First-principles data

[HSE06] Ni3AgCu2Au2 in R3m, #160 (remark: doubtful: it includes the strain energy of another functional's geometry): formation energy from the elements = 0.18 eV per atom
[PET-MAD-S 1.6 (machine-learned potential)] BeZnGe2As4 in I-42m, #121: formation energy from the elements = -0.22 eV per atom
[EAM (force field)] Ta7Ni in I4/mmm, #139: cell volume per atom = 17.1 Å³ per atom
[r²SCAN+rVV10] SnPt3S8 in C2/m, #12: hole conductivity effective mass (directional harmonic mean) = 1.096 mₑ
[WC] W6CoMn2Ni3 in P4mm, #99: density of states within about 0.4 eV of the Fermi energy = 0.882 states/eV per atom, electron spin polarization in an energy window around E_F = -9.05 %, highest spin moment of any atom = 1.795 μB
[r2SCAN] Zr2CoSi2 in C2/m, #12: shortest bond length from Co to its first coordination sphere = 2.256 Å, maximum distance from Co to its first-shell neighbors = 2.402 Å
[PET-OMat-S (machine-learned potential)] LaCuAg3Si2 in Amm2, #38, biaxial ε_∥ = -1.5%, (001) plane: energy difference ΔE with respect to the unstrained lattice = 2.861 meV atom⁻¹, average of the two in-plane principal stresses (tension taken as positive) = -1.709 GPa
[RPA@PBEsol] Ru3Ge in Fm-3m, #225 (remark: doubtful: it includes the strain energy of another functional's geometry): formation energy from the elements = 0.16 eV per atom
[vdW-DF] Ta2CrCo in P4/mmm, #123: cell volume per atom = 15.0 Å³ per atom
[r²SCAN-L] rutile TaO2, biaxial ε_∥ = -2.4%, (110) plane: cell volume per atom = 11.4 Å³ per atom [lab value: unstrained TaO2 (I41/a): volume 11.31 Å³/atom (diffraction)]
[r²SCAN+rVV10] Nb5CoRu5Pt in Imm2, #44: formation energy from the elements = -0.27 eV per atom
[LDA] C14H12Cl6Si2 in P-1, #2 (remark: doubtful): electron effective mass = 2.30 mₑ
[r2SCAN] GeO2 in P21 (remark: doubtful): hole conductivity effective mass (directional harmonic mean) = 4.195 mₑ
[r2SCAN] Co2PtPd in Pmmm, #47: cell volume per atom = 13.2 Å³ per atom
[PBEsol] CeNi in Pm-3m, #221: polycrystalline longitudinal sound velocity = 3.288 km s⁻¹, polycrystalline transverse sound velocity = 0.707 km s⁻¹, elastic Debye temperature θ_D = 90.52 K
[PBEsol] Tl3AsSe3 in R3m, #160, +2.25% strain along [1-100], no Poisson relaxation (remark: without LO-TO splitting): highest-frequency Γ mode without LO–TO splitting = 233 cm⁻¹
[PBEsol] CoMn2Ni6 in C2/m, #12: total magnetic moment per atom = 1.08 Bohr magnetons per atom
[MACE-MPA-0 (machine-learned potential)] Pb4SnSe2Te3 in R3m, at 2 GPa: cell volume per atom = 31.3 Å³ per atom
[r2SCAN] Fe9Al8In4 in P1, #1, biaxial ε_∥ = +0.75%, (100) plane: density of states within about 0.4 eV of the Fermi energy = 0.408 states/eV per atom, electron spin polarization in an energy window around E_F = -38.69 %, highest spin moment of any atom = 2.619 μB, energy difference ΔE with respect to the unstrained lattice = 1.230 meV atom⁻¹, average of the two in-plane principal stresses (tension taken as positive) = 1.698 GPa
[r2SCAN] Pb5S2SeTe2 in I4mm, at 2 GPa: electron effective mass = 0.54 mₑ
[r²SCAN+D3(BJ)] ScHSSe in Cmc21, #36, biaxial ε_∥ = +1%, (010) plane: theoretical minimum direct band gap = 1.840 eV
[PBEsol] AuSi4Sb2 in C2/m, #12, biaxial ε_∥ = +1%, (001) plane: density of states within about 0.2 eV of the Fermi energy = 0.382 states/eV per atom, energy difference ΔE with respect to the unstrained lattice = 2.172 meV atom⁻¹, average of the two in-plane principal stresses (tension taken as positive) = 1.551 GPa
[LAK] CsPbSiO3F in P-6m2, #187: theoretical energy gap = 3.89 eV
[PBEsol+D3] C6H6BrN in P21/m, #11, under 3 GPa pressure: electron effective mass = 2.84 mₑ